Computed values

cubic perovskite cesium cadmium bromide
functional: r2SCAN+rVV10
remark: without LO-TO splitting
top zone-centre optical mode: 163 1/cm

Na2ZnBr4 in Pnma
functional: r2SCAN+rVV10
remark: without LO-TO splitting
top zone-centre optical mode: 234 1/cm

Al₅O₃N₃ in #25
functional: r2SCAN
remark: without LO-TO splitting
top zone-centre optical mode: 1026 1/cm

InCuPr in #189
functional: r2SCAN
remark: without LO-TO splitting
top zone-centre optical mode: 166 1/cm

CuC₁₀N₄H₄S₄Cl₂ in #2
functional: r2SCAN+rVV10
remark: without LO-TO splitting
top zone-centre optical mode: 3234 1/cm

CsSbO₅H₄ in #2
functional: r2SCAN
remark: without LO-TO splitting
top zone-centre optical mode: 3696 1/cm

ScNH₃Br₃ in #2
functional: r2SCAN+rVV10
remark: without LO-TO splitting
top zone-centre optical mode: 3492 1/cm

BaTe₃O₈ in #15
functional: r2SCAN
remark: without LO-TO splitting
top zone-centre optical mode: 758 1/cm

Ga₄Ba₃O₉ in #2
functional: r2SCAN
remark: without LO-TO splitting
top zone-centre optical mode: 753 1/cm

B1 lanthanum arsenide
functional: r2SCAN+rVV10
remark: without LO-TO splitting
top zone-centre optical mode: 125 1/cm

LaYCu2O2S2 in P4mm
functional: r2SCAN
remark: without LO-TO splitting
top zone-centre optical mode: 504 1/cm

ordered Mg₀.₂Hg₀.₈Se in #119
functional: r2SCAN+rVV10
remark: without LO-TO splitting
top zone-centre optical mode: 290 1/cm

ZnAgAsS₃ in #9
functional: r2SCAN
remark: without LO-TO splitting
top zone-centre optical mode: 383 1/cm

KAgF₄ (potassium tetrafluoroargentate(III)) in #140
functional: r2SCAN
remark: without LO-TO splitting
top zone-centre optical mode: 589 1/cm

Ga4As3P in P-43m
functional: r2SCAN
remark: without LO-TO splitting
top zone-centre optical mode: 342 1/cm

K₂ReF₆ (potassium hexafluororhenate(IV)) in #164
functional: r2SCAN
remark: without LO-TO splitting
top zone-centre optical mode: 617 1/cm
experimental value: highest zone-centre phonon = 624 cm⁻¹ (295 K, Raman spectroscopy)

elpasolite CuKCs₂F₆
functional: r2SCAN
remark: without LO-TO splitting
top zone-centre optical mode: 491 1/cm

Bi₄SrSi₃O₁₃ in #173
functional: r2SCAN
remark: without LO-TO splitting
top zone-centre optical mode: 1014 1/cm

brackebuschite (Pb₂MnV₂O₉H)
functional: r2SCAN+U
remark: has imaginary modes; without LO-TO splitting
top zone-centre optical mode: 3083 1/cm

CrI3 in R-3
functional: r2SCAN+U+rVV10
remark: without LO-TO splitting
top zone-centre optical mode: 252 1/cm

orthorhombic scandium tungstate
functional: r2SCAN
remark: without LO-TO splitting
top zone-centre optical mode: 1031 1/cm

Mn2O(PO4) in Pnma
functional: r2SCAN+U
remark: without LO-TO splitting
top zone-centre optical mode: 1164 1/cm

Ba₃OTe₂ in #62
functional: r2SCAN+rVV10
remark: without LO-TO splitting
top zone-centre optical mode: 351 1/cm

TaLaBa₂O₆ in #14
functional: r2SCAN
remark: without LO-TO splitting
top zone-centre optical mode: 783 1/cm